Computed values

CaGeTe2 (P4/mmm) was studied in PET-MAD-S 1.6 (machine-learned potential), where its elastic constant C44 equals 17.19 GPa, its Poisson's ratio (Hill average) equals 0.231, its longitudinal speed of sound in a polycrystal equals 4.054 km/s, its transverse speed of sound in a polycrystal equals 2.399 km/s and its elastic Debye temperature equals 254.6 K.
Within r²SCAN, Sr2CoGe (R3m) (keeping the Sr2IrGe lattice) (remark: doubtful: differences from other cells or methods may come from unequal k-meshes, smearings or other settings) is found to have an elastic constant C44 of 3.99 GPa.
GdKSe2 (R-3m) was studied in PBEsol, where its elastic constant C44 equals 24.03 GPa, its largest spin moment on one atom equals 6.775 μB, its Poisson's ratio (Hill average) equals 0.241, its longitudinal speed of sound in a polycrystal equals 3.680 km/s, its transverse speed of sound in a polycrystal equals 2.150 km/s and its elastic Debye temperature equals 231.7 K.
Cu3VSSe3 (R3m) was studied in PET-OMat-S+D3(BJ) (machine-learned potential), where its elastic constant C44 equals 27.31 GPa, its Poisson's ratio (Hill average) equals 0.274, its longitudinal speed of sound in a polycrystal equals 3.791 km/s, its transverse speed of sound in a polycrystal equals 2.117 km/s and its elastic Debye temperature equals 258.7 K.
In2SbSe (R-3m) was studied in PET-OMat-S (machine-learned potential), where its elastic constant C44 equals 18.67 GPa, its Poisson's ratio (Hill average) equals 0.364, its longitudinal speed of sound in a polycrystal equals 3.220 km/s, its transverse speed of sound in a polycrystal equals 1.487 km/s and its elastic Debye temperature equals 165.4 K.
CaHfN2 (I4_1/amd) was studied in PET-MAD-S 1.6 (machine-learned potential), where its elastic constant C44 equals 19.03 GPa and its Poisson's ratio (Hill average) equals 0.329.
YNi4InAl2 (R-3m) was studied in MACE-MPA-0 (machine-learned potential), where its elastic constant C44 equals 31.97 GPa, its Poisson's ratio (Hill average) equals 0.308, its longitudinal speed of sound in a polycrystal equals 4.542 km/s, its transverse speed of sound in a polycrystal equals 2.391 km/s and its elastic Debye temperature equals 316.3 K.
GdYAs2 (R-3m) was studied in PET-OMat-S (machine-learned potential), where its elastic constant C44 equals 58.19 GPa, its Poisson's ratio (Hill average) equals 0.240, its longitudinal speed of sound in a polycrystal equals 4.443 km/s, its transverse speed of sound in a polycrystal equals 2.600 km/s and its elastic Debye temperature equals 292.6 K.
Nb5W2 (I4/mmm) was studied in PET-OMat-S (machine-learned potential), where its elastic constant C44 equals 12.75 GPa, its Poisson's ratio (Hill average) equals 0.431, its longitudinal speed of sound in a polycrystal equals 4.605 km/s, its transverse speed of sound in a polycrystal equals 1.601 km/s and its elastic Debye temperature equals 208.3 K.
ZrCdMg2 (P4/mmm) was studied in PET-MAD-S 1.6 (machine-learned potential), where its elastic constant C44 equals 47.60 GPa and its Poisson's ratio (Hill average) equals 0.327.
Mn2Fe3Co2Ni3 (P4/mmm) was studied in PET-OMat-S (machine-learned potential), where its elastic constant C44 equals 136.6 GPa, its Poisson's ratio (Hill average) equals 0.185, its longitudinal speed of sound in a polycrystal equals 5.348 km/s, its transverse speed of sound in a polycrystal equals 3.324 km/s and its elastic Debye temperature equals 491.2 K.
CuNi5Zn2 (I4/mmm) was studied in MACE-MPA-0 (machine-learned potential), where its elastic constant C44 equals 107.6 GPa, its Poisson's ratio (Hill average) equals 0.317, its longitudinal speed of sound in a polycrystal equals 5.261 km/s, its transverse speed of sound in a polycrystal equals 2.726 km/s and its elastic Debye temperature equals 401.3 K.
Within PET-MAD-S 1.6 (machine-learned potential), RbKAg2Te2 (P-3m1) is found to have an elastic constant C44 of 12.68 GPa, a Poisson's ratio (Hill average) of 0.249, a longitudinal speed of sound in a polycrystal of 3.118 km/s, a transverse speed of sound in a polycrystal of 1.803 km/s and an elastic Debye temperature of 185.8 K.
Within MACE-MPA-0 (machine-learned potential), Nb7Ge (I4/mmm) is found to have an elastic constant C44 of 24.10 GPa, a Poisson's ratio (Hill average) of 0.417, a longitudinal speed of sound in a polycrystal of 5.131 km/s, a transverse speed of sound in a polycrystal of 1.934 km/s and an elastic Debye temperature of 250.9 K.
Within PET-OMat-S (machine-learned potential), Mg3Sn2S2Te3 (R3m) is found to have an elastic constant C44 of 22.30 GPa, a Poisson's ratio (Hill average) of 0.327, a longitudinal speed of sound in a polycrystal of 3.833 km/s, a transverse speed of sound in a polycrystal of 1.942 km/s and an elastic Debye temperature of 219.8 K.
ZrPdGe2 (P4/nmm) was studied in MACE-MPA-0 (machine-learned potential), where its elastic constant C44 equals 85.86 GPa, its Poisson's ratio (Hill average) equals 0.254, its longitudinal speed of sound in a polycrystal equals 5.215 km/s, its transverse speed of sound in a polycrystal equals 2.994 km/s and its elastic Debye temperature equals 380.9 K.
Within PET-OMAD-S (machine-learned potential), Ti7Mo (P4/mmm) is found to have an elastic constant C44 of 11.93 GPa, a Poisson's ratio (Hill average) of 0.469, a longitudinal speed of sound in a polycrystal of 4.587 km/s, a transverse speed of sound in a polycrystal of 1.103 km/s and an elastic Debye temperature of 148.2 K.
Within EAM (force field), ZrFePd2 (I4/mmm) is found to have an elastic constant C44 of 61.03 GPa, a Poisson's ratio (Hill average) of 0.405, a longitudinal speed of sound in a polycrystal of 4.938 km/s, a transverse speed of sound in a polycrystal of 1.969 km/s and an elastic Debye temperature of 264.4 K.
SrRhCuGe2 (I-4m2) was studied in MACE-MPA-0 (machine-learned potential), where its elastic constant C44 equals 41.79 GPa, its Poisson's ratio (Hill average) equals 0.291, its longitudinal speed of sound in a polycrystal equals 4.026 km/s, its transverse speed of sound in a polycrystal equals 2.186 km/s and its elastic Debye temperature equals 270.9 K.
Within PBEsol, MnTiF6 (R-3) is found to have an elastic constant C44 of 24.30 GPa, a largest spin moment on one atom of 4.288 μB, a Poisson's ratio (Hill average) of -0.038, a longitudinal speed of sound in a polycrystal of 3.470 km/s, a transverse speed of sound in a polycrystal of 2.498 km/s and an elastic Debye temperature of 329.5 K.
L12 Ni3Ge was studied in HISS, where its elastic constant C44 equals 120.8 GPa, its Poisson's ratio (Hill average) equals 0.315, its longitudinal speed of sound in a polycrystal equals 6.032 km/s, its transverse speed of sound in a polycrystal equals 3.135 km/s and its elastic Debye temperature equals 472.6 K. Experimentally, it has a C44 of 103 GPa (single crystal).
Lu4ZrAg5 (P4/mmm) (keeping the Sc4ZrAg5 lattice) was studied in PET-OMat-S (machine-learned potential), where its elastic constant C44 equals 51.24 GPa, its Poisson's ratio (Hill average) equals 0.370, its longitudinal speed of sound in a polycrystal equals 3.793 km/s, its transverse speed of sound in a polycrystal equals 1.722 km/s and its elastic Debye temperature equals 211.8 K.
Within PET-OMat-S (machine-learned potential), Ti2RuNi2Ga5 (P4/mmm) is found to have an elastic constant C44 of 84.86 GPa, a Poisson's ratio (Hill average) of 0.306, a longitudinal speed of sound in a polycrystal of 5.250 km/s, a transverse speed of sound in a polycrystal of 2.775 km/s and an elastic Debye temperature of 382.0 K.
Ti3MoIr2 (P-3m1) was studied in MACE-MPA-0 (machine-learned potential), where its elastic constant C44 equals 94.31 GPa, its Poisson's ratio (Hill average) equals 0.327, its longitudinal speed of sound in a polycrystal equals 5.418 km/s, its transverse speed of sound in a polycrystal equals 2.748 km/s and its elastic Debye temperature equals 371.5 K.
VMn2Ge (P4/mmm) was studied in SevenNet-0 (machine-learned potential) (remark: doubtful: it relaxed to a cell whose proportions differ from the given one's by over 8%), where its elastic constant C44 equals 57.04 GPa and its Poisson's ratio (Hill average) equals 0.408.
Within PET-OMat-S (machine-learned potential), RuRhCo (P3m1) is found to have an elastic constant C44 of 103.0 GPa, a Poisson's ratio (Hill average) of 0.248, a longitudinal speed of sound in a polycrystal of 5.763 km/s, a transverse speed of sound in a polycrystal of 3.337 km/s and an elastic Debye temperature of 468.2 K.
Within GFN1-xTB (tight binding), InGa2AuP4 (P-42m) is found to have an elastic constant C44 of 29.11 GPa, a Poisson's ratio (Hill average) of 0.378, a longitudinal speed of sound in a polycrystal of 4.367 km/s, a transverse speed of sound in a polycrystal of 1.934 km/s and an elastic Debye temperature of 228.2 K.
Within PET-OMat-S (machine-learned potential), ZnMn2GeO6 (R3) is found to have an elastic constant C44 of 42.72 GPa, a Poisson's ratio (Hill average) of 0.307, a longitudinal speed of sound in a polycrystal of 6.433 km/s, a transverse speed of sound in a polycrystal of 3.395 km/s and an elastic Debye temperature of 514.2 K.
BaNi2Ga (P63/mmc) was studied in PET-OMat-S (machine-learned potential), where its elastic constant C44 equals 10.73 GPa, its Poisson's ratio (Hill average) equals 0.328, its longitudinal speed of sound in a polycrystal equals 3.776 km/s, its transverse speed of sound in a polycrystal equals 1.911 km/s and its elastic Debye temperature equals 230.0 K.
Within PET-OMat-S (machine-learned potential), Sc4AgZn2In (R-3m) is found to have an elastic constant C44 of 28.32 GPa, a Poisson's ratio (Hill average) of 0.308, a longitudinal speed of sound in a polycrystal of 4.579 km/s, a transverse speed of sound in a polycrystal of 2.414 km/s and an elastic Debye temperature of 294.6 K.
Within EAM (force field), Ni4Ag5Cu (P4/mmm) is found to have an elastic constant C44 of 58.17 GPa, a Poisson's ratio (Hill average) of 0.365, a longitudinal speed of sound in a polycrystal of 4.267 km/s, a transverse speed of sound in a polycrystal of 1.968 km/s and an elastic Debye temperature of 269.9 K.
Within MACE-MPA-0 (machine-learned potential), InNi5 (P-62m) is found to have an elastic constant C44 of 60.00 GPa, a Poisson's ratio (Hill average) of 0.326, a longitudinal speed of sound in a polycrystal of 5.059 km/s, a transverse speed of sound in a polycrystal of 2.570 km/s and an elastic Debye temperature of 370.6 K.